First-principles data

HSE06 gives Zn2Eu3Ba (P4mm) a net magnetic moment of 3.73 μB per atom.
PET-MAD-S 1.6 (machine-learned potential) gives InB4NP4 (R3m) a formation energy of -0.38 eV per atom.
HISS predicts that Al2Sr3S6 (I4/mmm) has a theoretical band gap of 1.08 eV.
PBEsol+D3 predicts that MgCd2S2Te (P3m1) has a volume of 26.8 Å³ per atom.
HSE06 gives GaInCu2Se4 (I-4) a volume of 23.4 Å³ per atom.
PBEsol+SOC gives Mn3Nb2Ti (P4/mmm) a net magnetic moment of 0.06 μB per atom.
PBEsol gives LiPtTi4 (P4/mmm) a volume of 16.3 Å³ per atom.
PBEsol gives CoB (Pnma) (under biaxial strain of -1.5% in the (010) plane) a lowest optical phonon at the zone centre (negative if imaginary) of 209.9 cm⁻¹.
WC+SOC gives InNaS2 (P-3m1) a theoretical band gap of 1.85 eV. Experimentally, InNaS2 (R-3m) has a band gap of 2.3 eV.
GFN1-xTB (tight binding) predicts that Al3InAs4 (P-43m) has a volume of 22.6 Å³ per atom.
r²SCAN predicts that Hg2Zn2SSe3 (R3m) has a formation energy of -0.52 eV per atom.
Stillinger-Weber (force field) predicts that Zn3S2Te (I-4m2) has a volume of 22.8 Å³ per atom.
r²SCAN predicts that BiSrBS4 (C2/m) (under biaxial strain of +1.2% in the (100) plane) has an energy relative to the unstrained cell of 1.482 meV/atom and a mean in-plane stress, positive in tension of 0.809 GPa.
optB88-vdW predicts that HfSbBi (P4/nmm) has a volume of 27.2 Å³ per atom.
LDA gives chalcopyrite CdGeP2 (I-42d) (under biaxial strain of -1% in the (001) plane) a volume of 21.6 Å³ per atom. When unstrained CdGeP2 (I-42d) is measured, the volume is 22.15 Å³/atom (diffraction).
MACE-MPA-0 (machine-learned potential) gives Zn3SrO4 (Pm-3m) a bulk modulus of 138 GPa.
PBEsol gives CuNiRhZr (Pmmm) a bulk modulus of 192 GPa.
r²SCAN predicts that CrBaF6 (R-3m) (under 4 GPa pressure) (remark: without LO-TO splitting) has a highest zone-center phonon frequency of 640 cm⁻¹.
PBEsol predicts that chalcopyrite GaAgSe2 has a volume of 24.3 Å³ per atom. As measured, it has a volume of 24.26 Å³/atom (diffraction).
PET-MAD-S 1.6 (machine-learned potential) predicts that GaAlFe6Si4 (I4/mmm) (-1.5% strain applied along the [001] axis) has an energy relative to the unstrained cell of 2.175 meV/atom and a uniaxial stress, positive in tension of -4.639 GPa.
r²SCAN predicts that AlPt2TiCa (I-4m2) has a lattice constant a of 4.117 Å, a lattice constant c of 11.36 Å, a density of 8.710 g/cm³ and a mean distance to the nearest neighbour of 2.681 Å.
r²SCAN+D3(BJ) predicts that Al6P2AsSb3 (P3m1) (under biaxial strain of -1.5% in the (11-20) plane) has a volume of 24.4 Å³ per atom.
HSE06 predicts that MoV5 (P-3m1) (under biaxial strain of +2.4% in the (0001) plane) (remark: without LO-TO splitting) has a highest zone-center phonon frequency of 300 cm⁻¹.
r²SCAN predicts that Rb2CsTeF (P4/mmm) has an elastic constant C13 of 8.06 GPa, an elastic constant C33 of 43.43 GPa, an elastic constant C44 of 8.26 GPa, a Poisson's ratio (Hill average) of 0.252, a longitudinal speed of sound in a polycrystal of 2.901 km/s and a transverse speed of sound in a polycrystal of 1.669 km/s.
HLE16 gives SrY2F8 (C2/m) (-0.5% uniaxial strain along [001]) a theoretical band gap of 8.21 eV.
r²SCAN gives Zn2Cd2MgO5 (Imm2) (remark: without LO-TO splitting) a highest zone-center phonon frequency of 582 cm⁻¹.
PBEsol+DMFT predicts that TiCuAl (Imma) has a largest lasting moment of a d shell in the paramagnet of 0.552 μB, a largest instantaneous moment of a d shell of 1.724 μB and a mass enhancement of the quasiparticles of 1.430.
HSE06 gives IrBaGe3 (I4mm) (remark: doubtful: it includes the strain energy of another functional's geometry) a formation energy of -0.57 eV per atom.
LDA predicts that Ga (Cmcm) has a density of states within about 0.2 eV of the Fermi level of 0.355 states/eV per atom and a mean Fermi velocity of 13.94 10⁵ m/s.
PET-OMat-S (machine-learned potential) predicts that MgZr3Pt2AuAl2 (Amm2) has a lowest optical phonon at the zone centre (negative if imaginary) of 77.14 cm⁻¹.
HSE06 predicts that Ba2Se2S (P-1) has a theoretical band gap of 2.26 eV.
r²SCAN gives Cd3MgSeTeS2 (Amm2) a mean electron effective mass of 0.15 electron masses.